DFT results

AgAu₈Si₂ (C2/m)
functional: PBEsol
density: 15.66 g/cm³
mean distance to the nearest neighbour: 2.507 Å
lattice constant a: 14.63 Å
lattice constant b: 4.203 Å
lattice constant c: 6.622 Å
β of the conventional cell: 115.0 °

trigonal Se (P3121)
functional: HSE06+D3
remark: doubtful: two programs disagree under rev-vdW-DF2
calculated band gap: 2.12 eV
lab value: band gap = 1.8 eV (grey (trigonal))

SeTeZr (P1)
functional: rev-vdW-DF2
volume: 27.7 Å³ per atom

TaZr2S2Se4 (P3m1), on the lattice of TaMo2S2Se4
functional: rev-vdW-DF2
density of states within about 0.2 eV of the Fermi level: 0.646 states/eV per atom

CaAgPb2 (P4/nmm)
functional: LDA
calculated band gap: 0.00 eV

Sc2GeTe (I-42d)
functional: vdW-DF2
calculated band gap: 0.50 eV

HfSTe (P-6m2)
functional: r2SCAN+rVV10
density of states within about 0.2 eV of the Fermi level: 0.353 states/eV per atom

GaPdSr (P6̄2m)
functional: PBEsol
lowest optical phonon at the zone centre (negative if imaginary): 51.51 cm⁻¹

S₃Zr (P2₁/m), under uniaxial strain of -2.25% in the [001] direction
functional: SCAN0
calculated smallest direct gap: 3.009 eV
lab value: unstrained S3Zr (ZrSe3 type, P21/m): smallest direct gap = 2.57 eV (single crystal, E perpendicular to b, optical absorption)

C₂H₆Cl₅TaS (Cmc2₁)
functional: HSE06+D3(BJ)
remark: doubtful: it includes the strain energy of another functional's geometry
formation energy: -0.76 eV per atom

S₃SeSn₄ (Cm), 50% unlike-species pairs, Cm ordering
functional: r2SCAN+rVV10
calculated band gap: 0.43 eV
lab value: SnS0.75Se0.25 (alloy, orthorhombic, Pnma): smallest direct gap = 1.2 eV (film, UV-Vis transmission)

FeSi-type AlPt
functional: PBEsol
formation energy: -1.05 eV per atom
lab value: formation enthalpy = -47.95 kcal/mol (298 K)

6R-S₂Ta, (0001) biaxial strain, ε∥ = -4.5%, ε⊥ = 0
functional: r2SCAN-L
density of states within about 0.2 eV of the Fermi level: 0.536 states/eV per atom

BaCu₃O₄ (Cmmm)
functional: MACE-MPA-0 (machine-learned potential)
volume: 15.6 Å³ per atom
lab value: volume = 14.80 Å³/atom (diffraction)

Co₃Ni₄Pd (P2/m)
functional: PET-OMat-S (machine-learned potential)
formation energy: 0.02 eV per atom

SSe₃V₂ (Pmn2₁)
functional: rev-vdW-DF2
formation energy: -0.79 eV per atom

GeNiTm (P6₃/mmc)
functional: SevenNet-l3i5 (machine-learned potential)
lowest optical phonon at the zone centre (negative if imaginary): -40.23 cm⁻¹

Eu₂Pt (Fm3̄m)
functional: HSE06
calculated band gap: 0.00 eV

Cu₂MgO₃ (Pmmn), +1.5% shear, axes [100] and [001]
functional: r²SCAN
density of states within about 0.4 eV of the Fermi level: 0.351 states/eV per atom
energy relative to the unstrained cell: 0.454 meV/atom
shear stress: 0.968 GPa

Al₂Pu (P6/mmm)
functional: SevenNet-l3i5 (machine-learned potential)
remark: not the ground state; without LO-TO splitting
highest zone-center phonon: 486 cm⁻¹

As₂Ga₄In₃P₅ (R3m), ε_biax = -3% in the (0001) plane
functional: HSE06
calculated band gap: 1.03 eV

Sb₂Sc₂Se₃Te₃ (Imm2)
functional: PBEsol
remark: doubtful
density of states within about 0.2 eV of the Fermi level: 0.477 states/eV per atom

Cl₃PbRb (I4/mcm)
functional: SG4
energy relative to the R-3c structure: 0.62 meV/atom

LaF2I (R-3m), -1.5% biaxial strain in the (0001) plane
functional: r2SCAN+D3(BJ)
energy relative to the unstrained cell: 6.061 meV/atom
mean in-plane stress, positive in tension: -2.760 GPa